First-principles data

[DFT-r2SCAN] tetragonal Mo2B (I4/mcm), -0.5% uniaxial strain along [001]: mean atomic volume = 12.2 Å3/atom; vs measured: unstrained Mo2B (I4/mcm): volume 12.15 Å³/atom (diffraction)
[DFT-r2SCAN] orthorhombic PbGeSi3 (Imm2): mean atomic volume = 24.0 Å3/atom
[HSE06+D3] trigonal Ga7AlSe5S3 (P3m1), at a pressure of 3 GPa: mean atomic volume = 21.9 Å3/atom
[DFT-PBEsol] NaLiMgZrSe4 (P2/m), -1.5% uniaxial strain along [100]: mean atomic volume = 21.2 Å3/atom